Simulation summary

At the PBE level, Al3GaS6 (R3) shows a θ$_D$ from elastic constants of 482.5 K.

At the GFN1-xTB (tight binding) level, ordered GaP$_{0.5}$As$_{0.25}$Sb$_{0.25}$ (Cm, No. 8) shows a θ$_D$ from elastic constants of 300.6 K.

At the PET-MAD-S 1.6 (machine-learned potential) level, InAl$_6$PAs$_6$ (Imm2, No. 44) shows a θ$_D$ from elastic constants of 366.5 K.

According to PBEsol, IrCu3 (Pmm2) has a θ$_D$ from elastic constants of 305.7 K.

At the r2SCAN level, CoAs (cobalt arsenide) (Pnma, No. 62) shows a θ$_D$ from elastic constants of 460.1 K. In experiments on it, the Debye temperature is 397 K (orthorhombic MnP-type, single crystal, calorimetric, heat capacity).

According to PBEsol, CuPt-ordered GaP$_{0.5}$As$_{0.5}$ has a θ$_D$ from elastic constants of 377.7 K.

According to PBE, LiCl (P63mc) has a θ$_D$ from elastic constants of 280.8 K. Measurements on LiCl (Fm-3m) find a Debye temperature of 422 K.

At the PBE level, Li2NbSbO6 (R-3) shows a θ$_D$ from elastic constants of 661.6 K.

According to SevenNet-0 (machine-learned potential), ordered In$_{0.25}$Ga$_{0.75}$As$_{0.75}$Sb$_{0.25}$ (Amm2, No. 38) has a θ$_D$ from elastic constants of 218.8 K.

According to LDA, GeSn3 (P2/m) has a θ$_D$ from elastic constants of 220.8 K.

At the SevenNet-0 (machine-learned potential) level, TaNb$_2$C$_3$ (Cm, No. 8) shows a θ$_D$ from elastic constants of 447.6 K.

According to PBEsol, CaMg$_2$As$_2$ (P$\bar{3}$m1, No. 164) has a θ$_D$ from elastic constants of 384.4 K.

According to LDA, NbRu$_2$Al (P4/mmm, No. 123) has a θ$_D$ from elastic constants of 489.4 K.

At the PBEsol level, ordered Sc$_{0.75}$Al$_{0.25}$N (P$\bar{6}$m2, No. 187) shows a θ$_D$ from elastic constants of 654.3 K.

At the PBEsol level, CsH$_2$PO$_3$Te (Cm, No. 8) shows a θ$_D$ from elastic constants of 215.2 K.

At the PBE level, Ni (Fm-3m) shows a θ$_D$ from elastic constants of 485.4 K. When it is measured, the Debye temperature is 450 K (low-temperature value).